First-principles data

Task: estimate the PBE result for InMnF4 (space group P-43m) (remark: not the ground state).
Answer: atomic volume 19 Å3/atom

Task: estimate the PBEsol result for cattierite (CoS2) (no spin).
Answer: atomic volume 13 Å3/atom
Experiment gives CoS2 (Pa-3) a volume of 14.16 Å³/atom (295 K, diffraction).

Task: estimate the PET-MAD-S 1.6 (machine-learned potential) result for Ga2AlSbAs2 (space group Cm) (+1% biaxial strain in the (001) plane).
Answer: atomic volume 25 Å3/atom

Task: estimate the RPBE result for InSb (space group P4/mmm).
Answer: atomic volume 29 Å3/atom
In the lab, InSb (F-43m) shows a volume of 33.85 Å³/atom (diffraction).

Q: What does GFN1-xTB (tight binding) give for ordered W0.75Mo0.25S2 (space group Imm2) (-2% uniaxial strain along [100])?
A: The atomic volume is 17 Å3/atom.

Task: estimate the SevenNet-0 (machine-learned potential) result for Ba2HgAl2O6 (space group R-3m).
Answer: atomic volume 17 Å3/atom

Task: estimate the PBEsol result for ordered Cd2Sn0.5Si0.5O4 (space group I-4) (+1.5% uniaxial strain along [001]).
Answer: atomic volume 15 Å3/atom

Task: estimate the PBEsol result for Fe2PtPdNi4 (space group Amm2) (-1.5% uniaxial strain along [001]).
Answer: atomic volume 12 Å3/atom